LaPdGa₂ [Cmmm, orthorhombic] by PBE -> electronic DOS in a window of about ±0.2 eV centered on the Fermi energy 0.629 states/eV per atom
Sc₅InN₆ [P2/m, monoclinic] by PET-MAD-S 1.6 (machine-learned potential) (remark: without LO-TO splitting) -> highest-frequency Γ mode without LO–TO splitting 655 cm^-1
CoAuAg₂ [Pmm2, orthorhombic], spins ferromagnetic by PBEsol -> volume per atom 15.3 A^3/atom
Ge9Si7 [Pm], +1.2% biaxial strain in the (100) plane by AM05 (remark: doubtful: the gap is so narrow that the bands may be crossed or inverted) -> theoretical lowest direct bandgap 0.128 eV
hexagonal CsMgCl3 [P63/mmc], +1% biaxial strain in the (0001) plane by PBE -> volume per atom 30.6 A^3/atom
trinickel aluminide [Pm3̄m, cubic], on the lattice of Pt3Al by PBEsol -> avg. NN distance r_NN 2.736 angstrom, average distance from the Ni site to its 12 nearest neighbors 2.736 angstrom
SrPbHf₂O₆ [Pmm2, orthorhombic], +3% biaxial strain in the (001) plane, other dimensions held by PBE -> avg. NN distance r_NN 2.201 angstrom, smallest first-neighbour distance of strontium 2.790 angstrom, longest Sr bond length in the first coordination shell 3.189 angstrom
Ti₂Pt₂GeSi [R3m, rhombohedral] by PBE -> m_e* 0.56 m_e
Cd2ReC2 [Imm2] by PBEsol -> volume per atom 18.2 A^3/atom
Ti4Al2CN [P-3m1], at 7.5 GPa by PBEsol -> cell length a 2.963 angstrom, unit cell dimension c 13.38 angstrom, ρ_calc 4.431 g/cc, avg. NN distance r_NN 2.238 angstrom, smallest first-neighbour distance of aluminum 2.776 angstrom, longest Al bond length in the first coordination shell 2.963 angstrom; vs measured: Ti2AlC0.5N0.5 (alloy, hexagonal, P63/mmc) at ambient pressure: density = 4.2 g/cm³ (polycrystal, experimental density)
WVO4 [Pnc2] by LDA (remark: doubtful: it includes the strain energy of another functional's geometry) -> ΔH_f -2.47 eV per atom
rock-salt magnesium monoxide by GLLB-SC -> m_e* 0.41 m_e
19H-SiC [P3m1] by RPBE -> theoretical lowest direct bandgap 3.158 eV; vs measured: SiC (cubic, F-43m): smallest direct gap = 6.0 eV (300 K)
KEuHfWO₆ [F4̄3m, cubic] by PBEsol -> volume per atom 12.9 A^3/atom
TaRuCoAl [P4mm, tetragonal] by PBEsol (remark: without LO-TO splitting) -> highest-frequency Γ mode without LO–TO splitting 374 cm^-1
Ge₃Sn₂C₃ [P3m1, trigonal], at 4 GPa by LDA -> electronic DOS in a window of about ±0.2 eV centered on the Fermi energy 0.308 states/eV per atom
cadmium germanium nitride [P3m1, trigonal] by SevenNet-l3i5 (machine-learned potential) -> B_0 123 GPa
Cd₃F₂Br₄ [I4/mmm, tetragonal], at 1.5 GPa by HSE06@PBE -> theoretical band gap 2.97 eV
Cs₂FeCdC₆N₆ [Fm3̄m, cubic], +1.2% biaxial strain in the (001) plane by PBE -> ρ_calc 3.054 g/cc, avg. NN distance r_NN 1.628 angstrom, smallest first-neighbour distance of cesium 3.844 angstrom, longest Cs bond length in the first coordination shell 3.951 angstrom, strain perpendicular to the (001) plane -0.869 %
Se [P3121], +2.4% shear strain between [0001] and [11-20] by PBE+D3(BJ) -> wavenumber of the lowest-lying optical phonon at the Brillouin zone centre (negative if imaginary) 125.8 cm^-1
orthorhombic magnesium metasilicate perovskite by LDA (remark: doubtful) -> relative total energy (Pbcn phase taken as zero) 87.65 meV per atom
MgZnSe₂ [P3m1, trigonal], -0.8% biaxial strain in the (0001) plane by PBEsol+D3(BJ) -> wavenumber of the lowest-lying optical phonon at the Brillouin zone centre (negative if imaginary) 48.84 cm^-1
cubic rubidium tribromoplumbate [Pm3̄m, cubic], at 2 GPa by PBE -> cell length a 5.798 angstrom, ρ_calc 4.535 g/cc, avg. NN distance r_NN 3.139 angstrom, average distance from the Rb site to its 12 nearest neighbors 4.100 angstrom
beta-stannous selenide, -0.8% uniaxial strain along [001] by rev-vdW-DF2 -> longest Sn bond length in the first coordination shell 3.019 angstrom, average transverse strain 0.228 %
rutile magnesium difluoride [P4₂/mnm, tetragonal], -1.5% uniaxial strain along [100] by PBE+D3 -> volume per atom 11.1 A^3/atom; vs measured: unstrained MgF2 (P42/mnm): volume = 10.73 Å³/atom (diffraction)
titanium(II) hydride [Fm3̄m, cubic], on the lattice of ZrH2 by PBE -> isotropic Young's modulus in the Voigt–Reuss–Hill (VRH) scheme 11.85 GPa, Poisson's ratio (Voigt–Reuss–Hill average) 0.452
NaBiRu₂O₆ [R3, rhombohedral] by PBE (remark: doubtful) -> highest spin moment of any atom 1.345 Bohr magnetons
Al₂PAs [R3m, rhombohedral] by r2SCAN+D3(BJ) -> hole conductivity effective mass (directional harmonic mean) 0.309 m_e
NiZnGa₂ [P3̄m1, trigonal] by PBEsol -> wavenumber of the lowest-lying optical phonon at the Brillouin zone centre (negative if imaginary) 123.4 cm^-1
Ge₂O₃H₂ [R3̄, rhombohedral], +0.75% shear strain between [11-20] and [1-100] by rev-vdW-DF2 -> hole conductivity effective mass (directional harmonic mean) 2.679 m_e, strain-induced change in total energy 0.011 meV per atom, shear stress 0.063 GPa
HfTi₂SiO₈ [Pmmm, orthorhombic], at 5 GPa by PBE -> hole conductivity effective mass (directional harmonic mean) 2.237 m_e
Li₂AgBi [Fm3̄m, cubic], on the lattice of Li2AgSn by PET-OMAD-S (machine-learned potential) -> G_VRH 16.39 GPa, isotropic Young's modulus in the Voigt–Reuss–Hill (VRH) scheme 45.18 GPa, single-crystal elastic constant C11 65.07 GPa, single-crystal elastic constant C12 60.38 GPa, single-crystal elastic constant C44 44.02 GPa, Poisson's ratio (Voigt–Reuss–Hill average) 0.378